DFT results

WSSe (P-3m1), sheet, 1 layer; LDA (remark: doubtful); VBM depth below vacuum 5.25 eV
PbSiGe2 (I-42d); GGA-PBE; enthalpy of formation 0.17 eV atom⁻¹
tetragonal Ba<sub>3</sub>TiO<sub>5</sub> (I4/mcm); SevenNet-0 (machine-learned potential); enthalpy of formation -2.95 eV atom⁻¹
Pb2SSe (R-3m), (11-20) surface, 4.2 Å film; revPBE; theoretical E<sub>gap</sub> 1.65 eV [expt.: bulk PbS0.5Se0.5 (alloy, Fm-3m): band gap = 0.33 eV (300 K)]
hexagonal germanium(IV) oxide, substitutional bismuth impurity at the germanium site (BiGe), 16.7% Bi-doped; HSE06@PBE; theoretical maximum bandgap in the neighbourhood of the Fermi energy 2.582 eV; theoretical energy gap between occupied and unoccupied states 1.294 eV; total spin magnetic moment of the cell 1 Bohr magnetons; maximum spin magnetic moment on a single atom 0.188 Bohr magnetons [expt.: undoped GeO2 (hexagonal, quartz type, P3121): band gap = 6.6 eV]
monoclinic ordered Mg<sub>0.25</sub>Zn<sub>0.75</sub>O (Cm), substitutional fluorine impurity at the oxygen site (FO) (site 1 of 4), -2.4% biaxial strain in the (11-20) plane, 1/16 doping; GGA-PBEsol; substitution energy E<sub>sub</sub> 0.34 eV
orthorhombic indium monoantimonide (Cmcm), substitutional tin impurity at the indium site (SnIn) (next to 6 Sb), 1-in-12 replacement; rVV10 (remark: doubtful: it includes the strain energy of another functional's geometry); substitution energy E<sub>sub</sub> 0.11 eV
trigonal InGa<sub>3</sub>Se<sub>2</sub>S<sub>2</sub> (P3m1), substitutional lead impurity at the indium site (PbIn), 1-in-4 replacement; r²SCAN+rVV10; theoretical maximum bandgap in the neighbourhood of the Fermi energy 0.331 eV; theoretical energy gap between occupied and unoccupied states 0.000 eV
trigonal zinc(II) iodide (P-3m1); rev-vdW-DF2; average volume per atom 32.0 Å^3/atom
rhombohedral Zr<sub>3</sub>Te<sub>2</sub>S(10-10) surface (R32), thickness t = 9.2 Å; SevenNet-l3i5 (machine-learned potential); surface energy per unit area 0.67 J/m²
trigonal GeSSe (P3m1), atomically thin sheet, layer count 1; PBE+D3(BJ) (remark: doubtful); VBM depth below vacuum 5.57 eV
tetragonal ordered Hg<sub>0.2</sub>Mg<sub>0.8</sub>Te(1 0 0) surface (I-4), thickness t = 15.3 Å; RPBE (remark: doubtful: it includes the strain energy of another functional's geometry); surface energy per unit area 0.51 J/m²
tetragonal PbSn<sub>4</sub>SeTe<sub>4</sub> (I4mm); GGA-PBE (remark: doubtful: the gap is so narrow that the bands may be inverted); hole eff. mass (directional harmonic avg.) 0.102 m_e
monoclinic tantalum diarsenide(1 0 0) surface (C2/m), thickness t = 8.1 Å; GGA-PBEsol; surface energy per unit area 1.69 J/m²
Mg2STe (Pmn21); PET-MAD-S 1.6 (machine-learned potential); average volume per atom 27.6 Å^3/atom
Sn3SiGe2O12 (P2); GGA-PBE; maximum phonon frequency at Γ (simulation cell) 939.8 cm-1; alloy formation enthalpy from the P2 parent compounds SnSiO<sub>4</sub> and SnGeO<sub>4</sub> 4.706 meV per atom
trigonal SnPb<sub>2</sub>SeTe<sub>2</sub> (P-3m1); LDA (remark: doubtful: it includes the strain energy of another functional's geometry); enthalpy of formation -0.37 eV atom⁻¹
orthorhombic Pb<sub>3</sub>SSe<sub>2</sub>(0 1 0) surface (Immm), thickness t = 9.1 Å; GGA-PBEsol; VBM depth below vacuum 4.45 eV
tetragonal WO3 (P4/ncc), (100) surface, 10.7 Å film; GGA-PBE; VBM depth below vacuum 8.61 eV
hexagonal NaCuAs (P6<sub>3</sub>/mmc); revPBE (remark: doubtful); average DOS within approximately ±0.4 eV of the Fermi level 0.496 states/eV per atom
orthorhombic ordered Sn<sub>0.5</sub>Si<sub>0.5</sub>O<sub>2</sub> (C222<sub>1</sub>), substitutional nitrogen impurity at the oxygen site (NO) (site 1 of 2), 1-in-16 replacement; GGA-PBE; substitution energy E<sub>sub</sub> 4.86 eV
stannous selenide, (001) thin film, roughly 12 Å in thickness, outermost Se sites occupied by S; rev-vdW-DF2; avg. NN distance r<sub>NN</sub> 2.666 Å; separation of the outermost nuclei along the surface normal 8.932 Å; nearest-neighbour distance from a substitution site to the rest of the slab 2.607 Å
RbSrCO3F (P-6m2), (11-20) surface, 10.5 Å film; HSE06; VBM depth below vacuum 6.53 eV
trigonal In<sub>4</sub>Te<sub>2</sub>SeS (P3m1), substitutional bromine impurity at the selenium site (BrSe), 1-in-4 replacement; LDA (remark: doubtful); total spin magnetic moment of the cell 0.000 Bohr magnetons; maximum spin magnetic moment on a single atom 0.000 Bohr magnetons